DFT results

GGA-PBEsol run on CoSi4 [I4/mmm], Pd at the Co position (Pd_Co), on 1 of 5 sublattice sites finished: density of states within about 0.4 eV of the Fermi energy = 0.280 states/eV per atom
GGA-PBEsol run on Cu2Sb-type MnAlGe [P4/nmm] finished: density of states within about 0.4 eV of the Fermi energy = 0.575 states/eV per atom, spin polarization near E_F = -34.42 %, highest spin magnetic moment among all atomic sites = 1.837 μ_B; vs experiment: ordered moment = 1.4 μB (powder, for Mn, neutron diffraction)